Calculated properties

Q: What does r²SCAN+rVV10 give for ordered ZnTe0.5Se0.5 (space group R3m, No. 160)?
A: The net magnetic moment μ is 0.00 μB/atom.

Task: estimate the HSE06+D3 result for CsGe2Br5 (space group Cm, No. 8).
Answer: E_form -0.96 eV per atom

Q: What does r²SCAN give for Nb5GaB2 (space group I4/mcm)?
A: The D_calc is 7.95 g/cm³, the E_coh per atom is 6.49 eV per atom and the density of states at the Fermi level is 0.481 per eV per atom.

Task: estimate the r²SCAN+rVV10 result for Na2TiS3 (space group C2/m, No. 12).
Answer: wavenumber of the lowest optical phonon at the Γ point 12 1/cm and maximum zone-center phonon frequency with LO-TO splitting 386 1/cm

Experimentally, CsCdCl3 (P63/mmc) has an optical gap of 4.75 eV (optical absorption).
Task: estimate the HSE result for hexagonal cesium cadmium chloride.
Answer: calculated direct band gap 4.01 eV

Q: What does GGA-PBEsol give for PdAg5HgIn (space group P4/mmm, No. 123)?
A: The average linear CTE at 300 K from full quasi-harmonic PBEsol calculations is 21.8 ppm/°C and the fraction of the positive thermal expansion canceled by negative-Grüneisen modes at 300 K (PBEsol) is 0.0 %.

Task: estimate the r²SCAN+D3 result for CsNH2 (space group P21/m, No. 11).
Answer: volume per atom 17.3 Å^3/atom

Q: What does r²SCAN+U give for ScTiO3 (space group Pnma, No. 62)?
A: The volume per atom is 10.7 Å^3/atom.

Q: What does HSE give for CaY2Te4 (space group P2/m, No. 10)?
A: The calculated band gap E_g is 1.23 eV.

Task: estimate the r²SCAN result for cubic yttrium hydride oxide (space group F-43m, No. 216).
Answer: E_form -2.50 eV per atom

Q: What does r²SCAN give for CsSb4F13 (space group C2, No. 5)?
A: The net magnetic moment μ is 0.00 μB/atom.

Task: estimate the r²SCAN+rVV10 result for Li10MgSn6F36 (space group P312).
Answer: D_calc 2.94 g/cm³, signed distance to the hull of all other phases (positive above) 76 meV/atom and E_coh per atom 4.32 eV per atom

Task: estimate the G0W0 with spin-orbit coupling result for Tl4As2O7 (space group P-3m1, No. 164).
Answer: calculated band gap E_g 4.15 eV

Experiment gives Cr2O3(H2O) (phase not stated) a formation enthalpy of -358 kcal/mol (298 K).
Task: estimate the r²SCAN+U result for chromium oxide hydroxide (space group R-3m, No. 166).
Answer: E_form -1.91 eV per atom

Q: What does PBE with spin-orbit coupling, by independent particles and with the shift to HSE06's gap, at 1550 nm give for NiGe2Se4 (space group P2/m, No. 10) (gap: HSE06, wavelength: 1550, thickness: 500)?
A: The refractive index at 1550 nm including spin-orbit coupling (for photon energies below the direct gap) is 3.07 and the birefringence at 1550 nm (if below the direct band gap, with SOC) is 0.372.

Q: What does DD-r²SCANH with spin-orbit coupling give for Ba4ZrB9N9F12 (space group C2, No. 5)?
A: The calculated band gap E_g is 7.56 eV.

Task: estimate the r²SCAN+rVV10 result for Rb2Au3SiAs (space group R3m).
Answer: D_calc 7.40 g/cm³, E_coh per atom 3.35 eV per atom and density of states at the Fermi level 0.07 per eV per atom

Q: What does r²SCAN+rVV10 give for RbNbOCl4 (space group C2, No. 5)?
A: The wavenumber of the lowest optical phonon at the Γ point is 49 1/cm, the maximum zone-center phonon frequency with LO-TO splitting is 853 1/cm and the mean polar phonon frequency is 144 1/cm.

Q: What does r²SCAN, of the electrons alone, at long wavelengths give for CsBTeS (space group C2/m, No. 12)?
A: The birefringence Δn is 0.473 and the n is 1.964.

Q: What does r²SCAN give for Li2Cu3Al (space group P-62m, No. 189)?
A: The calculated band gap E_g is 0.00 eV.

Q: What does r²SCAN+rVV10 give for Cs2Tc3Ge3 (space group P-6m2, No. 187)?
A: The majority-minus-minority spin polarisation of the current is 0.0 %, the rms Fermi velocity is 2.09 10⁵ m/s, the smallest principal plasma frequency is 0.52 eV, the ρλ figure of merit is 32.8 10⁻¹⁶ Ω m², the product of bulk resistivity and mean free path along the most favourable axis is 12.2 10⁻¹⁶ Ω m² and the ρλ along the worst axis is 220.1 10⁻¹⁶ Ω m².

Task: estimate the GGA-PBEsol result for NiCu4Al2 (space group R-3m, No. 166).
Answer: calculated band gap E_g 0.00 eV

Q: What does r²SCAN give for MgHgIn (space group P4mm, No. 99)?
A: The volume per atom is 22.6 Å^3/atom.

When CaB2O4 (Pbcn) is measured, the volume is 10.98 Å³/atom (diffraction).
Q: What does r²SCAN give for calcium metaborate (space group Pbcn, No. 60)?
A: The volume per atom is 11.0 Å^3/atom.

Measurements on PbI2 (P-3m1) find a density of 6.207 g/cm³ (specific gravity).
Task: estimate the rev-vdW-DF2 result for lead(II) iodide (space group P63/mmc, No. 194).
Answer: D_calc 6.08 g/cm³ and signed distance to the hull of all other phases (positive above) 75 meV/atom

Experiment gives Zn(OH)2 (P212121) a formation enthalpy of -641.9 kJ/mol (single crystal, 298 K).
Task: estimate the r²SCAN+D4 result for epsilon-zinc hydroxide.
Answer: E_form -1.30 eV per atom

Task: estimate the HSE result for CsHBrCl (space group Pmmn, No. 59).
Answer: calculated band gap E_g 5.86 eV

Task: estimate the r²SCAN result for Mg2PoI2 (space group R-3m, No. 166).
Answer: ion-clamped dielectric constant (r²SCAN) 5.63

Experimentally, AlPO4 (P3121) has a volume of 12.86 Å³/atom (diffraction).
Q: What does r²SCAN give for low-cristobalite aluminium phosphate (space group C2221, No. 20)?
A: The volume per atom is 14.7 Å^3/atom.

Task: estimate the r²SCAN+rVV10, averaged at 300 K result for rock-salt magnesium telluride.
Answer: mean hole effective mass m_h* 0.58 mₑ

Task: estimate the r²SCAN+rVV10 result for Be2SiO4 (space group R-3) (remark: without LO-TO splitting).
Answer: highest phonon wavenumber at q = 0 (without LO–TO splitting) 1035 1/cm

Q: What does phonons at Γ and the response to a field (r²SCAN) give for CaAl2Si2-type BaMg2As2 (temperature: 300, bands: hse06, carriers: electrons, doping: 19)?
A: The total (electronic + ionic) dielectric constant passed to AMSET is 14.4 and the effective polar optical phonon energy ħω_po is 25 meV.